[r2SCAN meta-GGA] Ba2YFe3O8 (space group P4/mmm): unit cell dimension a = 3.911 angstrom, cell length c = 11.92 angstrom, ρ = 6.001 g/cm^3, mean nearest-neighbor separation = 2.092 angstrom, d_min(O–first shell) = 1.847 angstrom, longest O–X distance (X = first-shell neighbor) = 2.210 angstrom [experimental value: a = 3.917, c = 11.825 Å (295 K, neutron powder diffraction)]
[r2SCAN meta-GGA] HfRh5 (space group Cmmm): unit cell dimension a = 3.868 angstrom, cell parameter along the b axis = 11.74 angstrom, cell length c = 3.868 angstrom, ρ = 13.10 g/cm^3, mean nearest-neighbor separation = 2.703 angstrom
[r²SCAN+D3(BJ)] C8H7BrO2 (space group P-1), at p = 6 GPa: unit cell dimension a = 6.697 angstrom, cell parameter along the b axis = 6.848 angstrom, cell length c = 7.345 angstrom, ρ = 2.394 g/cm^3, mean nearest-neighbor separation = 1.181 angstrom, d_min(C–first shell) = 1.075 angstrom [experimental value: C8H7BrO2 (P-1): a = 7.11, b = 7.747, c = 7.835 Å (single crystal, 173 K, single-crystal X-ray diffraction, on the paper's own axes)]
[r2SCAN meta-GGA] Hf4FeCuP2 (space group Pm): unit cell dimension a = 5.168 angstrom, cell parameter along the b axis = 3.570 angstrom, cell length c = 7.439 angstrom, ρ = 11.46 g/cm^3, mean nearest-neighbor separation = 2.468 angstrom, lattice parameter β (conventional cell) = 109.1 degrees
[r2SCAN meta-GGA] TiPd2Ag4 (space group C2/m): unit cell dimension a = 9.553 angstrom, cell parameter along the b axis = 3.728 angstrom, cell length c = 6.464 angstrom, ρ = 10.05 g/cm^3, mean nearest-neighbor separation = 2.716 angstrom, lattice parameter β (conventional cell) = 96.41 degrees
[HSE06 hybrid DFT] MgHg2ZnTe4 (space group P-4m2), +1% strain applied along the [001] axis: unit cell dimension a = 4.533 angstrom, cell length c = 12.98 angstrom, ρ = 6.233 g/cm^3, mean nearest-neighbor separation = 2.766 angstrom, d_min(Hg–first shell) = 2.833 angstrom, longest Hg–X distance (X = first-shell neighbor) = 2.836 angstrom
[r2SCAN meta-GGA] Li4IrO4 (space group I4/m) (remark: not the ground state): unit cell dimension a = 7.220 angstrom, ρ = 5.033 g/cm^3, mean nearest-neighbor separation = 1.925 angstrom
[HSE06 hybrid DFT] K2NiF4-type dicalcium germanate: unit cell dimension a = 3.733 angstrom, cell length c = 11.72 angstrom, ρ = 4.407 g/cm^3, mean nearest-neighbor separation = 1.987 angstrom [experimental value: a = 3.7, c = 11.88 Å (K2NiF4 type, 298 K, X-ray powder diffraction), density = 4.42 g/cm³ (K2NiF4 type, 298 K, X-ray density, X-ray powder diffraction)]
[r2SCAN meta-GGA] V3CoNi2Si3 (space group P3m1): unit cell dimension a = 3.722 angstrom, cell length c = 10.04 angstrom, ρ = 5.699 g/cm^3, mean nearest-neighbor separation = 2.315 angstrom
[r2SCAN meta-GGA] Sr2SnF8 (space group C2/m): unit cell dimension a = 10.17 angstrom, cell parameter along the b axis = 7.662 angstrom, cell length c = 4.726 angstrom, ρ = 4.261 g/cm^3, mean nearest-neighbor separation = 2.134 angstrom, lattice parameter β (conventional cell) = 109.2 degrees
[HSE06 hybrid DFT] Hf2ZrSiC4 (space group P3m1), P3m1 order with 40% unlike pairs: unit cell dimension a = 3.504 angstrom, cell length c = 10.98 angstrom, ρ = 7.458 g/cm^3, mean nearest-neighbor separation = 2.053 angstrom
[DFT (PBEsol)] MgV2S4 (space group Fd-3m), spins parallel: unit cell dimension a = 10.12 angstrom, ρ = 3.260 g/cm^3, mean nearest-neighbor separation = 2.403 angstrom